- Sc₃ZrIr₂Rh₂ in P4mm: GGA-PBEsol mean atomic volume 16.5 Å3/atom
- CuIn₃Sb₂Se₂ in P4̄m2: r²SCAN crystal density 5.660 g/cm³, avg. NN distance rNN 2.651 Å, lattice constant a 4.452 Å, cell length c 11.98 Å, mean bond length between the Se site and its 4 nearest neighbours 2.583 Å
- C9H9ClN2O2 in P-1, +0.8% biaxial strain in the (001) plane: HSE06+D3(BJ) mean atomic volume 10.0 Å3/atom; vs observed: unstrained C9H9ClN2O2 (P-1): volume = 10.20 Å³/atom (298 K, diffraction)
- Rb₂N₂F in C2/m: PET-MAD-S 1.6 (machine-learned potential) mean atomic volume 21.5 Å3/atom
- LaFeSi₃ in I4mm, ε_[110] = -1.5%, uniaxial: MS-PBEl mean atomic volume 16.7 Å3/atom
- P8Te9 in R-3m: rev-vdW-DF2 density of electronic states g(E) within roughly 0.4 eV on either side of the Fermi level 0.259 states/eV per atom
- cubic LAO in Pm3̄m: HLE17 median of the optical transition energies 8.718 eV
- tetramanganese nitride in Pm3̄m, uniaxially strained by +1.6% along [111], zero transverse strain: PBEsol+DMFT highest long-lived on-site d-electron moment in the paramagnetic (PM) phase 3.158 μB, maximum instantaneous local moment of a d shell 3.451 μB
- Rh₆CoNiAl₈ in I4/mmm, ε_biax = +3% in the (001) plane: PET-MAD-S 1.6 (machine-learned potential) E(ε) − E(0) 23.00 meV/atom, average in-plane stress (tensile positive) 9.222 GPa
- CdScSbS in R3m: B3PW91 mean atomic volume 30.6 Å3/atom
- U₂Fe₃Al in P6₃/mmc: PBEsol+SOC (remark: doubtful) magnetic moment per atom 0.25 Bohr magnetons per atom
- rhombohedral UCdO₄: r²SCAN lowest optical phonon frequency at Γ (imaginary shown as negative) 94.28 cm^-1, mean electronic dielectric constant ε∞ 6.386, orientationally averaged refractive index in the long-wavelength limit 2.527, birefringence (ne − no) -0.207
- Cs₅CoSO₂ in P4/mmm: PET-OMat-S (machine-learned potential) (remark: without LO-TO splitting) highest optical phonon frequency at Γ 659 cm^-1
- C₁₁H₈BrN₃O in P1̄, under 2 GPa pressure: HSE06+D3 lattice constant a 5.665 Å, lattice parameter b 6.988 Å, cell length c 13.02 Å, crystal density 2.004 g/cm³, avg. NN distance rNN 1.176 Å, minimum first-shell coordination distance d_min of Br 1.877 Å; vs observed: C11H8BrN3O (P-1): a = 5.84, b = 7.332, c = 13.336 Å (single crystal, 120 K, single-crystal X-ray diffraction, on the paper's own axes)
- CaRhPdGe2 in I-4m2: GGA-PBEsol mean atomic volume 17.8 Å3/atom
- Pt₅PdCo₆ in Immm, ε_biax = +0.8% in the (001) plane: r²SCAN magnetic moment per atom 1.22 Bohr magnetons per atom
- MgCdZnSe₃ in P6₃mc: SCAN+rVV10 mean atomic volume 25.5 Å3/atom
- MnAu₂Sn in Fm3̄m, ε_[111] = +0.75%, uniaxial: PBEsol+DMFT highest long-lived on-site d-electron moment in the paramagnetic (PM) phase 3.796 μB, maximum instantaneous local moment of a d shell 3.878 μB
- Mg₂HgZnS₄ in R3m, ordering with R3m symmetry, 30% of pairs unlike: GGA-PBEsol mean atomic volume 22.4 Å3/atom
- HfSeTe in C2: r2SCAN+rVV10 (remark: doubtful: it includes the strain energy of another functional's geometry) formation energy per atom -1.06 eV/atom
- CoNi2Se4 in C2/m, +1% biaxial strain in the (010) plane: rSCAN density of electronic states g(E) within roughly 0.2 eV on either side of the Fermi level 0.584 states/eV per atom
- AgCo4Ni3 in P3m1, -2.25% biaxial strain in the (0001) plane: GGA-PBEsol magnetic moment per atom 1.03 Bohr magnetons per atom
- Pt₃Te₂ in R32, ε_biax = +1.5% in the (112̄0) plane: PET-OMat-S (machine-learned potential) E(ε) − E(0) 4.325 meV/atom, average in-plane stress (tensile positive) 2.059 GPa
- InAl₂C in R3̄m: DFT-LDA (remark: doubtful: it includes the strain energy of another functional's geometry) formation energy per atom 0.00 eV/atom
- Ir3Fe3Cu2 in Cmmm, -3.6% biaxial strain in the (001) plane, other dimensions held: GGA-PBEsol magnetic moment per atom 1.00 Bohr magnetons per atom
- Ti₅Pt₄NiGe₅ in R3m: revTPSS calculated minimum direct energy gap 1.145 eV
- VInSbF₆ in P3, ferromagnetic alignment: PBEsol+SOC maximum site-projected spin moment 2.578 μB, maximum absolute local orbital moment 0.056 μB
- Mo₃Ru₃Ga₂ in R3m, ε_biax = +3% in the (0001) plane: HSE density of electronic states g(E) within roughly 0.2 eV on either side of the Fermi level 0.142 states/eV per atom, E(ε) − E(0) 34.16 meV/atom, average in-plane stress (tensile positive) 12.25 GPa
- Ba₄Hf₃Se₁₀ in I4/mmm: r2SCAN+D3(BJ) mean atomic volume 29.1 Å3/atom
- CaTl2Bi2 in P63/mmc: GGA-PBEsol density of electronic states g(E) within roughly 0.2 eV on either side of the Fermi level 0.281 states/eV per atom, G_Hill 9.63 GPa, isotropic Young's modulus in the Voigt–Reuss–Hill (VRH) scheme 26.07 GPa, stiffness matrix element C11 43.68 GPa, stiffness matrix element C12 22.69 GPa, stiffness matrix element C13 23.47 GPa
- LiBa₂RuO₆ in Fm3̄m: GGA-PBEsol (remark: without LO-TO splitting) highest optical phonon frequency at Γ 714 cm^-1
- Ge₃Si₃C₂ in Pmm2, ε_[001] = -1.2%, uniaxial: GFN1-xTB (tight binding) mean atomic volume 17.1 Å3/atom